Formula	Case	Functional	Computed largest eigenvalue gap in the neighborhood of the Fermi level [eV]	Computed E_LUMO − E_HOMO [eV]	lab value
orthorhombic YInO₃	point defect Ag_In, on 1 of 8 sublattice sites	DFT-HSE06	2.066	2.066	undoped YInO3 (P63cm): band gap = 3.8 eV (powder, diffuse reflectance edge)